* trigonal Zn5Te4Se (space group P3m1, No. 156): r2SCAN+rVV10 calculated bandgap energy 1.03 eV
* zinc-blende ZnS: GW (G₀W₀@r2SCAN) calculated bandgap energy 3.73 eV; vs lab value: band gap 3.66 eV (zincblende, 300 K)
* tetragonal MgBeTe2 (space group I-42d, No. 122): HSE06 calculated bandgap energy 2.86 eV
* CaMgMn2O4 (space group Pmn21): HSE06 calculated bandgap energy 2.69 eV
* cubic ScMgZn2 (space group Fm-3m, No. 225): r2SCAN calculated bandgap energy 0.00 eV
* tetragonal Tm2Au2In (space group P4/mbm, No. 127): r2SCAN (remark: 4f levels left out) calculated bandgap energy 0.00 eV
* hexagonal aluminum nitride (space group P6cc, No. 184): HSEsol calculated bandgap energy 4.59 eV; vs lab value: AlN (phase not stated): band gap 6.2 eV (298 K, second group's measurement, ±0.1 eV, optical absorption)
* SnS (space group P213): HSE06 calculated bandgap energy 2.05 eV; vs lab value: SnS (orthorhombic, Pnma): band gap 1.1 eV (approximate)
* pseudobrookite-type Sc2TiO5: HSE06 calculated bandgap energy 4.93 eV
* Pd7Ga2O10 (space group P2/m): r2SCAN calculated bandgap energy 0.00 eV
* orthorhombic ZnGeSe3 (space group C222_1, No. 20): HSE06 calculated bandgap energy 2.38 eV
* In6Ga4Te25 (space group C2/m): r2SCAN+rVV10 calculated bandgap energy 0.68 eV
* tetragonal V2CoNi (space group P4/mmm, No. 123): PBEsol calculated bandgap energy 0.00 eV
* Na2LiSrCa2Mg3Sb2PTe3 (space group Cm): r2SCANh calculated bandgap energy 2.55 eV
* beta-NaFeO2-type lithium thiogallate: r2SCAN calculated bandgap energy 3.66 eV; vs lab value: band gap 4.15 eV (orthorhombic Pna21, single crystal, optical absorption)
* monoclinic Ca2InAl2Si3O12F (space group P2_1/m, No. 11): r2SCAN calculated bandgap energy 4.89 eV
* tetragonal Zr2Ti2Nb5Pb (space group P4/mmm, No. 123): PBEsol calculated bandgap energy 0.00 eV
* rhombohedral Y2ThGe4Si8O4 (space group R-3m, No. 166): HSE06 calculated bandgap energy 0.98 eV
* trigonal Mg6Cd2SeS7 (space group P3m1, No. 156): HSE06 calculated bandgap energy 2.46 eV
* orthorhombic Li3Ti3V2Co5Ge5 (space group Imm2, No. 44): r2SCAN+rVV10 calculated bandgap energy 0.95 eV
* orthorhombic Fe3O5 (space group Cmcm, No. 63): r2SCAN calculated bandgap energy 0.60 eV
* CdGa3(CN2)N3 (space group P3m1): HSE06 calculated bandgap energy 2.34 eV
* Pr2O2S (space group P63/mmc): r2SCAN+rVV10 (remark: 4f levels left out) calculated bandgap energy 2.97 eV
* trigonal gallium(II) sulfide (space group P-3m1, No. 164): r2SCAN calculated bandgap energy 2.21 eV; vs lab value: GaS (phase not stated): band gap 2.5 eV (indirect, bulk)
* Zn3Te2S (space group Cmc21): r2SCANh calculated bandgap energy 2.64 eV
* orthorhombic BaMg2Bi2 (space group Pnma, No. 62): HSE06+D3 calculated bandgap energy 1.03 eV
* rhombohedral ZrSn2Se4 (space group R-3m, No. 166): HSE06 calculated bandgap energy 0.00 eV
* triclinic Na4Li2GeSbS2 (space group P1, No. 1): vdW-DF3-opt2 calculated bandgap energy 0.85 eV
* Na2BaAgCd2P3 (space group C2221): HSE06 calculated bandgap energy 0.88 eV
* NaCaTi2W2Co4GeAs5 (space group Pm): HSE06 calculated bandgap energy 0.00 eV
* tetragonal manganese telluride (space group P4/nmm, No. 129): HSE06 calculated bandgap energy 2.12 eV; vs lab value: MnTe (P63/mmc): band gap 1.3 eV (approximate)
* triclinic Zn7Al2O14H14Br6F4 (space group P-1, No. 2): HSE06 calculated bandgap energy 2.80 eV